DFT results

compound	experimental value	functional	enthalpy of formation [eV atom⁻¹]
orthorhombic BaTiO<sub>3</sub>	BaTiO3 (P4mm): formation enthalpy = -1660 kJ/mol (298 K, Barin's thermochemical tables)	r2SCAN	-3.45